{"formula": "Cs2SiTe3", "sg": "C2/m", "xc": "HSE", "computed band gap [eV]": 1.8}
{"formula": "Li2GeTeO6", "sg": "R3", "xc": "HSE", "computed band gap [eV]": 5.3, "experiment": "band gap 4.65 eV (powder, diffuse reflectance)"}
{"formula": "Cs2CF6", "sg": "P-4", "xc": "HSE", "computed band gap [eV]": 6.2}
{"formula": "ErVO4", "sg": "I41/a", "xc": "HSE", "remark": "4f levels left out", "computed band gap [eV]": 4.3}
{"formula": "CaCo2Si2", "sg": "I4/mmm", "xc": "GGA-PBE", "computed band gap [eV]": 0.0}
{"formula": "half-Heusler HfRhSb", "sg": "F-43m", "xc": "HSE", "computed band gap [eV]": 1.5}
{"formula": "caustic soda", "sg": "Pnma", "xc": "HSE", "computed band gap [eV]": 5.3}
{"formula": "HfOS", "sg": "P213", "xc": "HSE", "computed band gap [eV]": 4.0}
{"formula": "KCd2IO6", "sg": "R3", "xc": "r²SCAN", "computed band gap [eV]": 1.9}
{"formula": "NpNSe", "sg": "P4/nmm", "xc": "r²SCAN", "computed band gap [eV]": 0.0}
{"formula": "SnBr2F2", "sg": "P4/mmm", "xc": "HSE", "computed band gap [eV]": 2.4}
{"formula": "Ba2ZnO2Te", "sg": "P4/mmm", "xc": "r²SCAN", "computed band gap [eV]": 0.4}
{"formula": "LaIr4B4", "sg": "P42/n", "xc": "r²SCAN", "computed band gap [eV]": 0.0}
{"formula": "AcWN3", "sg": "R3c", "xc": "r²SCAN", "computed band gap [eV]": 1.3}
{"formula": "Ac3Au2Si2", "sg": "C2/m", "xc": "r²SCAN", "computed band gap [eV]": 0.0}
{"formula": "RbLaV2O7", "sg": "Amm2", "xc": "HSE", "computed band gap [eV]": 2.6}
{"formula": "zinc blende aluminium antimonide", "xc": "HSE06+D3", "computed band gap [eV]": 1.7, "experiment": "band gap 1.58 eV (indirect)"}
{"formula": "Ba2BiNbO6", "sg": "Fm-3m", "xc": "r²SCAN", "computed band gap [eV]": 2.5, "experiment": "Ba2BiNbO6 (double perovskite, R-3): band gap 2.8 eV (film, 300 K, UV-vis-NIR absorption)"}
{"formula": "cesium strontium iodide", "sg": "Cmcm", "xc": "HSE", "computed band gap [eV]": 4.8}
{"formula": "HgSeSO7", "sg": "Pc", "xc": "HSE06+D3", "computed band gap [eV]": 3.6}
{"formula": "LiYTiO4", "sg": "Pnma", "xc": "r²SCAN", "computed band gap [eV]": 5.0}
{"formula": "TaVO5", "sg": "P4/n", "xc": "HSE", "computed band gap [eV]": 3.3}
{"formula": "Li3LaBi2", "sg": "P-3m1", "xc": "HSE06+D3", "computed band gap [eV]": 0.1}
{"formula": "Ni4Al3Si5", "sg": "R3m", "xc": "r²SCAN", "computed band gap [eV]": 0.0}
{"formula": "KAc3P2Te2", "sg": "R-3m", "xc": "HSE", "computed band gap [eV]": 1.1}
{"formula": "K3InV2O8", "sg": "P-3m1", "xc": "HSE", "computed band gap [eV]": 5.1}
{"formula": "bismuthinite (Bi2S3)", "sg": "Pnma", "xc": "HSE", "computed band gap [eV]": 2.1, "experiment": "band gap 1.3 eV (298 K)"}
{"formula": "natrite (disodium carbonate)", "xc": "HSE", "computed band gap [eV]": 6.0}
{"formula": "Zr2ReCu", "sg": "Fm-3m", "xc": "r²SCAN+rVV10", "computed band gap [eV]": 0.0}
{"formula": "GaAlO3", "sg": "R-3", "xc": "r²SCAN", "computed band gap [eV]": 5.0, "experiment": "GaAlO3 (alloy, R-3c): band gap 6.45 eV (film, XPS energy-loss onset)"}
{"formula": "Ga3AlAs4", "sg": "P63mc", "xc": "HSE", "computed band gap [eV]": 1.7, "experiment": "Ga0.75Al0.25As (alloy, F-43m): band gap 1.81 eV (film, 300 K, direct, reflectivity)"}
{"formula": "spinel cadmium orthosilicate", "xc": "r²SCAN", "computed band gap [eV]": 1.8}